First-principles data

Q: What does r2SCAN, of the electrons alone, at long wavelengths give for ClNTh (P4/nmm)?
A: The Δn is 0.182 and the optical index n is 2.342.

Q: What does r2SCAN, of the electrons alone, at long wavelengths give for Ga2NiSe4 (I4/m)?
A: The Δn is 0.131 and the optical index n is 3.021.

Q: What does HSE06, of the electrons alone, at long wavelengths give for ClF6Li3 (Cm)?
A: The Δn is 0.203 and the optical index n is 1.471.

Task: estimate the r2SCAN, of the electrons alone result for O2Te (P2_1).
Answer: Δn 0.265 and optical index n 2.139
As measured, O2Te (phase not stated) has a refractive index of 2.35 (visible). As measured, O2Te (tellurite, Pbca) has a size of the birefringence of 0.35 (single crystal, at 671 nm).

Task: estimate the r2SCAN, of the electrons alone, at long wavelengths result for Ca2PbSe4Sn (Cmmm).
Answer: Δn 0.184 and optical index n 3.794

Q: What does r2SCAN, of the electrons alone give for NaIn2AlTe4 (I222)?
A: The Δn is 0.205 and the optical index n is 3.195.

Q: What does r2SCAN, of the electrons alone, at long wavelengths give for F7KLu2 (Cmmm)?
A: The Δn is 0.015 and the optical index n is 1.458.

Q: What does r2SCAN, of the electrons alone, at long wavelengths give for Pb2Se3Sr (P-3m1)?
A: The Δn is 0.254 and the optical index n is 3.070.

Task: estimate the HSE06, of the electrons alone, at long wavelengths result for F6InKTl2 (Fm-3m).
Answer: Δn 0.000 and optical index n 1.570

Task: estimate the r2SCAN, of the electrons alone, at long wavelengths result for S2W (P31m).
Answer: Δn 2.189 and optical index n 4.240
When S2W (P63/mmc) is measured, the size of the birefringence is 1.31 (roughly, optically negative, for light of 1,550 nm, by spectroscopic ellipsometry, on exfoliated multilayer flakes) and the refractive index is 3.75 (at 1550 nm, in the basal plane, spectroscopic ellipsometry).

Task: estimate the r2SCAN, of the electrons alone, at long wavelengths result for Cs2PtP2 (Cmcm).
Answer: Δn 0.832 and optical index n 2.615

Q: What does r2SCAN, of the electrons alone, at long wavelengths give for Li2O7Si3 (Pbcm)?
A: The Δn is 0.012 and the optical index n is 1.541.

Task: estimate the r2SCAN, of the electrons alone, at long wavelengths result for NaAuSe (Pmma).
Answer: Δn 0.981

Q: What does r2SCAN, of the electrons alone, at long wavelengths give for IrNaS2 (P6_3/mmc)?
A: The Δn is 0.919 and the optical index n is 2.912.

Task: estimate the HSE06, of the electrons alone, at long wavelengths result for BCuO2 delafossite.
Answer: Δn 0.385 and optical index n 2.555

Q: What does r2SCAN, of the electrons alone, at long wavelengths give for Cl2KTl (Fm-3m)?
A: The Δn is 0.000 and the optical index n is 1.903.

Task: estimate the r2SCAN, of the electrons alone, at long wavelengths result for KSbTe2 (Fdd2).
Answer: Δn 0.670 and optical index n 3.034

Q: What does r2SCAN, of the electrons alone, at long wavelengths give for BaZn2Cl6 (P2)?
A: The Δn is 0.047 and the optical index n is 1.704.

Task: estimate the r2SCAN, of the electrons alone, at long wavelengths result for β-CuI (P-3m1).
Answer: Δn 0.110 and optical index n 2.313
Measurements on CuI (phase not stated) find a refractive index of 2.346 (at 589 nm, cubic form).

Q: What does HSE06, of the electrons alone, at long wavelengths give for AlF4Tl (I4/mcm)?
A: The Δn is 0.101 and the optical index n is 1.612.

Q: What does r2SCAN, of the electrons alone, at long wavelengths give for As4KN3O6 (P6/mmm)?
A: The Δn is 0.142 and the optical index n is 1.841.

Q: What does r2SCAN, of the electrons alone, at long wavelengths give for rutile MgF2 (P42/mnm)?
A: The Δn is 0.013 and the optical index n is 1.398.
As measured, it has a size of the birefringence of 0.012 (single crystal, at 589.3 nm) and a refractive index of 1.35 (at 4000 nm).

Task: estimate the HSE06, of the electrons alone, at long wavelengths result for PbSb2O6-type CaO6Sb2.
Answer: Δn 0.173 and optical index n 1.790

Task: estimate the r2SCAN, of the electrons alone, at long wavelengths result for YAgTe2 (P3m1).
Answer: Δn 0.084 and optical index n 2.960

Task: estimate the r2SCAN, of the electrons alone, at long wavelengths result for As2ClO4Y (P2/c).
Answer: Δn 0.142 and optical index n 2.154

Q: What does HSE06, of the electrons alone, at long wavelengths give for KScO2 (R-3m)?
A: The Δn is 0.136 and the optical index n is 1.841.

Q: What does r2SCAN, of the electrons alone, at long wavelengths give for BBe3F16K4Li3 (Cc)?
A: The Δn is 0.002 and the optical index n is 1.309.

Q: What does r2SCAN, of the electrons alone, at long wavelengths give for AgS2Sc (P-3m1)?
A: The Δn is 0.054 and the optical index n is 3.020.

Q: What does r2SCAN, of the electrons alone, at long wavelengths give for CuAu-ordered InGaP2 (P-4m2)?
A: The Δn is 0.018 and the optical index n is 3.100.

Task: estimate the r2SCAN, of the electrons alone, at long wavelengths result for F4K2OTe (Cmcm).
Answer: Δn 0.039 and optical index n 1.536

Q: What does HSE06, of the electrons alone, at long wavelengths give for CsNbW2O9 (Cmm2)?
A: The Δn is 0.220 and the optical index n is 2.119.

Task: estimate the r2SCAN, of the electrons alone, at long wavelengths result for KAsBr6 (R-3).
Answer: Δn 0.704 and optical index n 3.068